DFT results

formula; symmetry; case; experiment; functional; result
orthorhombic Ta4O7Cl5; No. 65; -; -; DFT-HSE06; calculated Eg (direct) 1.85 eV
rhombohedral RbSiF5; No. 155; -; -; DFT-r2SCAN; "mass density 2.97 g/cc; E_hull (compound itself excluded from the hull) 48 meV/atom; cohesive energy (E_coh) 4.76 eV atom⁻¹"
cubic Mn-Pt-Be compound MnPtBe2; No. 225; transition: Curie; -; DFT-PBE; "energy of the spin-disordered state relative to the magnetically ordered state 75 meV per spin; fraction of the local moment magnitude retained in the spin-disordered state 92 %; change in pressure from ordered to disordered local moments -1.7 GPa"
orthorhombic Ba2AgBSe4; No. 70; -; -; DFT-HSE06; calculated energy band gap 2.76 eV
rhombohedral LaGaO3; -; -; volume = 11.91 Å³/atom (diffraction); the RPA on the volume (on PBEsol's orbitals); RPA equilibrium volume 11.81 A^3/atom
rhombohedral lutetium aluminum oxide LuAlO3; No. 148; compare: mixture; -; RPBE; "volume V from the Hammer–Hansen–Nørskov functional (RPBE) 11.88 A^3/atom; formation energy computed using the RPBE functional -3.069 eV atom⁻¹"
hexagonal lithium arsenide Li3As; No. 194; -; formation enthalpy = -340 kJ/mol; DFT-r2SCAN; enthalpy of formation -0.82 eV atom⁻¹
monoclinic rubidium lithium bismuth bromide Rb2LiBiBr6; No. 12; -; -; r2SCAN+rVV10; calculated energy band gap 1.44 eV
monoclinic BeSO4; No. 9; -; BeSO4 (α, I-4): formation enthalpy = -288.05 kcal/mol, or -2.0818 eV/atom (298 K); PBE0; enthalpy of formation -1.92 eV atom⁻¹
K2AuAlAs2; P42/m; -; -; DFT-HSE06; calculated Eg (direct) 2.25 eV
cubic perovskite CsHgF3; Pm-3m; -; -; DFT-r2SCAN; "mass density 6.72 g/cc; E_hull (compound itself excluded from the hull) -21 meV/atom; cohesive energy (E_coh) 2.96 eV atom⁻¹"
orthorhombic tantalum iron germanide TaFeGe; No. 46; treated as non-magnetic; -; DFT-r2SCAN; compression modulus 231 GPa
orthorhombic RbTiO2F; No. 25; -; -; DFT-r2SCAN; "mass density 3.86 g/cc; E_hull (compound itself excluded from the hull) 92 meV/atom; cohesive energy (E_coh) 5.47 eV atom⁻¹"
monoclinic Sr4FeBe(CN)4; No. 12; -; -; DFT-r2SCAN; enthalpy of formation -0.46 eV atom⁻¹
Pt3TeBr4Cl2; Pm; -; -; DFT-HSE06; calculated energy band gap 1.65 eV
orthorhombic CrSI; No. 59; -; -; DFT-HSE06; calculated energy band gap 1.36 eV
antifluorite Be2B; No. 225; -; density = 1.89 g/cm³ (theoretical density); DFT-r2SCAN; "mass density 2.01 g/cc; E_hull (compound itself excluded from the hull) 106 meV/atom; cohesive energy (E_coh) 4.54 eV atom⁻¹; total DOS at the Fermi energy 0.24 per eV per atom"
Sr2(BH4)3Br; Cmcm; -; -; DFT-r2SCAN; cell volume per atom 12.5 A^3/atom
NaNiF3; Pnma; -; volume = 11.42 Å³/atom (293 K, diffraction); r2SCAN+U; cell volume per atom 11.3 A^3/atom
trigonal CsNO2; No. 152; -; -; r2SCAN+rVV10; cell volume per atom 19.4 A^3/atom
Na2LiP; P63/mmc; -; -; LAK; cell volume per atom 19.5 A^3/atom
rhombohedral LaAgSI2; No. 166; -; -; DFT-HSE06; calculated Eg (direct) 3.36 eV
rhombohedral nickel beryllium silicide Ni6Be3Si2; No. 166; -; -; DFT-r2SCAN; "mass density 6.77 g/cc; E_hull (compound itself excluded from the hull) 58 meV/atom; cohesive energy (E_coh) 4.87 eV atom⁻¹; total DOS at the Fermi energy 0.50 per eV per atom"
monoclinic TlBaO2Br; No. 12; -; -; DFT-r2SCAN; total magnetic moment per atom 0.00 μ_B/atom